Computed values

We ran rMS-RPBEl on Mo1 Ru2 Sc3 [No. 123] and found that its average DOS within approximately ±0.2 eV of the Fermi level is 0.938 states/eV per atom.

We ran HSE on C1 Ta1 Ti1 [No. 11] and found that its average DOS within approximately ±0.2 eV of the Fermi level is 0.465 states/eV per atom.

When Co5 Ni1 [No. 10] (keeping the NiCu5 lattice) is calculated with r²SCAN, the average DOS within approximately ±0.2 eV of the Fermi level is 0.923 states/eV per atom, the spin polarization near the Fermi level is -70.34 % and the largest atomic spin magnetic moment is 2.013 μB.

When NiSiGe [F-43m] (on the lattice of NiAlGe) is calculated with optPBE-vdW, the average DOS within approximately ±0.2 eV of the Fermi level is 0.359 states/eV per atom, the ⟨v_F⟩ is 7.722 10⁵ m/s, the largest atomic spin magnetic moment is 0.000 μB, the directionally averaged bare plasma frequency is 6.307 eV and the ρ_0λ averaged over transport directions is 10.41 10⁻¹⁶ Ω m².

We ran GGA-PBEsol on C5 Ti4 [No. 87] (keeping the Ti4O5 lattice) and found that its average DOS within approximately ±0.2 eV of the Fermi level is 0.374 states/eV per atom.

We ran r²SCAN on Cu2Te2S [C2/m] (-3% biaxial strain in the (001) plane) and found that its average DOS within approximately ±0.2 eV of the Fermi level is 0.495 states/eV per atom, its E(ε) − E(0) is 6.799 meV per atom and its mean in-plane normal stress in the tension-positive convention is -1.510 GPa.

We ran GGA-PBEsol on NiCo2Pd [P4mm] and found that its average DOS within approximately ±0.2 eV of the Fermi level is 1.033 states/eV per atom, its ⟨v_F⟩ is 3.296 10⁵ m/s, its spin polarization near the Fermi level is -65.43 %, its modulus of rigidity (Hill average) is 104.3 GPa, its polycrystalline Young's modulus (Hill) is 270.9 GPa and its stiffness matrix element C11 is 399.7 GPa.

When Mn [No. 166] (ε_biax = -1% in the (0001) plane) is calculated with GGA-PBEsol, the average DOS within approximately ±0.2 eV of the Fermi level is 1.362 states/eV per atom, the ⟨v_F⟩ is 3.024 10⁵ m/s, the E(ε) − E(0) is 3.984 meV per atom and the mean in-plane normal stress in the tension-positive convention is -6.517 GPa.

We ran PBEsol+SOC on Lu1 Mg3 [No. 225] and found that its average DOS within approximately ±0.2 eV of the Fermi level is 0.460 states/eV per atom.

We ran DFT-LDA on Hf2 Se1 Te5 Zr1 [No. 156] (under an applied pressure of 8 GPa) and found that its average DOS within approximately ±0.2 eV of the Fermi level is 0.362 states/eV per atom.

When FeB-type TiSi [No. 62] is calculated with WC, the average DOS within approximately ±0.2 eV of the Fermi level is 0.311 states/eV per atom.

We ran optPBE-vdW on Nb1 O1 [No. 129] and found that its average DOS within approximately ±0.2 eV of the Fermi level is 0.759 states/eV per atom and its ⟨v_F⟩ is 3.209 10⁵ m/s.

We ran r²SCAN on P1 S4 Zn2 [No. 121] (keeping the Cu2PS4 lattice) and found that its average DOS within approximately ±0.2 eV of the Fermi level is 0.462 states/eV per atom.

When In1 Pd3 [No. 221] (+1.6% [110] uniaxial strain, lateral dimensions fixed) is calculated with HSEsol, the average DOS within approximately ±0.2 eV of the Fermi level is 0.511 states/eV per atom, the ⟨v_F⟩ is 5.085 10⁵ m/s, the E(ε) − E(0) is 2.961 meV per atom and the tension-positive uniaxial stress is 3.661 GPa.

When Nb3Mo [Fm-3m] is calculated with GGA-PBEsol, the average DOS within approximately ±0.2 eV of the Fermi level is 1.049 states/eV per atom, the ⟨v_F⟩ is 5.901 10⁵ m/s, the directionally averaged bare plasma frequency is 8.758 eV and the ρ_0λ averaged over transport directions is 4.858 10⁻¹⁶ Ω m².

When CrB-type NbB (+1.6% biaxial strain in (001), no Poisson relaxation) is calculated with r²SCAN, the average DOS within approximately ±0.2 eV of the Fermi level is 0.238 states/eV per atom, the ⟨v_F⟩ is 5.980 10⁵ m/s, the E(ε) − E(0) is 11.52 meV per atom and the mean in-plane normal stress in the tension-positive convention is 9.691 GPa.

We ran GAM on L12 CoPt3 and found that its average DOS within approximately ±0.2 eV of the Fermi level is 1.397 states/eV per atom, its ⟨v_F⟩ is 2.874 10⁵ m/s, its spin polarization near the Fermi level is -59.50 % and its largest atomic spin magnetic moment is 2.177 μB. In experiments on it, the ordered moment is 1.64 μB (for Co, polarized neutron diffraction).

We ran DFT-LDA on Sc2AsSe [P63/mmc] and found that its average DOS within approximately ±0.2 eV of the Fermi level is 0.508 states/eV per atom.

When C1 Mo3 N3 Ta1 [No. 156] is calculated with r²SCAN, the average DOS within approximately ±0.2 eV of the Fermi level is 0.550 states/eV per atom.

When Mo1 Ru2 W3 [No. 65] (keeping the Nb3MoRu2 lattice) is calculated with GGA-PBEsol, the average DOS within approximately ±0.2 eV of the Fermi level is 0.931 states/eV per atom.

When Ga1 Mn1 [No. 63] is calculated with PBEsol+SOC, the average DOS within approximately ±0.2 eV of the Fermi level is 0.725 states/eV per atom, the largest atomic spin magnetic moment is 2.914 μB and the largest orbital moment magnitude on any atom is 0.017 μB.

When Au2 Cu1 In1 Sn2 [No. 160] is calculated with GGA-PBEsol, the average DOS within approximately ±0.2 eV of the Fermi level is 0.321 states/eV per atom, the stiffness matrix element C11 is 106.3 GPa, the stiffness matrix element C12 is 75.28 GPa, the stiffness matrix element C13 is 70.15 GPa, the stiffness matrix element C33 is 109.8 GPa and the stiffness matrix element C44 is -15.66 GPa.

We ran GGA-PBEsol on Al6 Ca1 Pd1 [No. 123] (ε_biax = -0.8% in the (001) plane) and found that its average DOS within approximately ±0.2 eV of the Fermi level is 0.298 states/eV per atom, its E(ε) − E(0) is 0.741 meV per atom and its mean in-plane normal stress in the tension-positive convention is -0.830 GPa.

When Co1 Ga1 Ru1 Ti1 [No. 216] (under an applied pressure of 2 GPa) is calculated with GGA-PBEsol, the average DOS within approximately ±0.2 eV of the Fermi level is 0.136 states/eV per atom.

When Cu2 Pt1 Sn2 [No. 187] is calculated with HSE, the average DOS within approximately ±0.2 eV of the Fermi level is 0.223 states/eV per atom.

We ran GGA-PBEsol on ScNiZn4 [P-6m2] (on the lattice of YNiZn4) and found that its average DOS within approximately ±0.2 eV of the Fermi level is 0.569 states/eV per atom, its directionally averaged bare plasma frequency is 4.357 eV, its intraband plasma frequency ω_p (E ∥ ab) is 3.932 eV, its bare c-axis plasma frequency ω_p,c is 5.103 eV, its ρ_0λ averaged over transport directions is 12.50 10⁻¹⁶ Ω m² and its basal-plane ρλ is 14.20 10⁻¹⁶ Ω m².

When Al2 Mg1 Pd1 Pt2 Zr3 [No. 38] is calculated with TM, the average DOS within approximately ±0.2 eV of the Fermi level is 0.519 states/eV per atom.

We ran DFT-LDA on CdMoN2 [P63mc] (on the lattice of ZnMoN2) and found that its average DOS within approximately ±0.2 eV of the Fermi level is 0.060 states/eV per atom.

We ran rSCAN on P1 Se1 Te1 [No. 12] and found that its average DOS within approximately ±0.2 eV of the Fermi level is 0.078 states/eV per atom.

We ran HISS on As1 Ba1 Pt2 [No. 122] (under an applied pressure of 1.5 GPa) and found that its average DOS within approximately ±0.2 eV of the Fermi level is 0.177 states/eV per atom.

We ran HSE on Au1 In1 Pd4 [No. 12] and found that its average DOS within approximately ±0.2 eV of the Fermi level is 0.293 states/eV per atom.

When Bi2 Sn1 Zn1 [No. 122] (+0.75% [001] uniaxial strain) is calculated with HISS, the average DOS within approximately ±0.2 eV of the Fermi level is 0.013 states/eV per atom, the E(ε) − E(0) is 0.236 meV per atom and the tension-positive uniaxial stress is 0.311 GPa.